Relaxed structures from a DFT study of rutile GeO2 (P42/mnm) with Zr on 4.17% of the Ge sites (1.5×10²¹ cm⁻³); periodic array of neutral dopants, at the undoped r2SCAN lattice

They can include metastable forms, forms that only their symmetry keeps from distorting, and reference structures, such as a clean host or a free molecule. Many lattices were held, and may come from another functional.

A doped cell (23 Ge, 48 O and 1 Zr atoms), relaxed in r2SCAN on the undoped crystal's lattice:
72
Lattice="0 8.8233 0 -8.8233 0 0 4.4117 4.4117 8.6103" pbc="T T T"
O -3.03 1.324 0.001
O -7.385 1.437 0.001
O -1.329 3.028 0.001
O -5.722 3.101 0.001
Ge -4.413 4.409 0.001
Ge -0.002 4.41 0.001
O -3.104 5.717 0.001
O -7.499 5.793 0.001
O -1.441 7.381 0.001
O -5.796 7.494 0.001
Ge -4.413 8.821 0.001
Zr 0.001 8.818 0.001
O -5.258 0.865 1.437
Ge -6.579 2.244 1.447
O -7.957 3.564 1.437
O -3.555 3.55 1.434
O -5.271 5.267 1.433
O -0.869 5.255 1.437
Ge -2.248 6.574 1.447
O -3.568 7.953 1.437
Ge -2.222 2.219 1.459
Ge -6.603 6.599 1.46
O -0.901 0.898 1.587
O -7.924 7.921 1.589
O -5.751 3.072 2.876
O -1.366 3.088 2.886
Ge -4.413 4.409 2.857
Ge -0.001 4.41 2.876
O -3.076 5.746 2.876
O 1.364 5.73 2.886
O -5.734 7.456 2.886
O -1.364 7.459 2.873
Ge -4.413 8.821 2.876
Ge -0.002 8.821 2.937
O -3.091 10.185 2.885
O 1.36 10.183 2.873
O -3.556 3.551 4.277
O 0.858 3.55 4.306
O -5.271 5.267 4.277
O -0.86 5.269 4.306
Ge -2.207 6.615 4.306
Ge 2.204 6.616 4.306
O -3.554 7.962 4.306
O 0.856 7.963 4.335
O -5.272 9.681 4.306
O -0.859 9.679 4.335
Ge -2.207 11.027 4.306
Ge 2.205 11.027 4.306
O -5.775 3.048 5.739
O -1.322 3.045 5.726
Ge -4.413 4.41 5.675
Ge -0.001 4.41 5.736
O -3.051 5.771 5.738
O 1.32 5.774 5.726
O -5.778 7.5 5.726
O -1.339 7.484 5.736
Ge -4.413 8.821 5.736
O -3.048 10.142 5.726
O 1.336 10.158 5.735
Ge -0.001 8.821 5.755
O 3.511 5.31 7.025
O -3.512 12.333 7.023
O -0.847 5.277 7.175
Ge 2.19 6.63 7.153
Ge -2.167 6.656 7.165
O -3.546 7.976 7.175
O 0.857 7.962 7.178
O -0.859 9.679 7.178
O 3.543 9.667 7.175
Ge -2.191 11.011 7.152
Ge 2.164 10.986 7.165
O 0.844 12.365 7.175
